Computed values

With MACE-MPA-0 (machine-learned potential), we obtain for Cd₂SeTe [P4̄m2] (remark: without LO-TO splitting) a maximum zone-center phonon frequency (no LO-TO splitting) of 148 cm⁻¹. In experiments on unstrained BaZrO3 (cubic perovskite, Pm-3m), the highest zone-centre phonon is 516 cm⁻¹ (single crystal, infrared reflectivity with Kramers-Kronig analysis). Calculations on cubic perovskite BZO (ε_[111] = +0.5%, uniaxial) with PBE (remark: without LO-TO splitting) yield a maximum zone-center phonon frequency (no LO-TO splitting) of 469 cm⁻¹. With MACE-MPA-0 (machine-learned potential), we obtain for niobium molybdenum nitride (NbMoN₂) [P6̄m2] (at 5 gigapascals) (remark: without LO-TO splitting) a maximum zone-center phonon frequency (no LO-TO splitting) of 566 cm⁻¹. Calculations on beryllium germanide (Be₂Ge) [Fm3̄m] with PBEsol (remark: without LO-TO splitting) yield a maximum zone-center phonon frequency (no LO-TO splitting) of 388 cm⁻¹.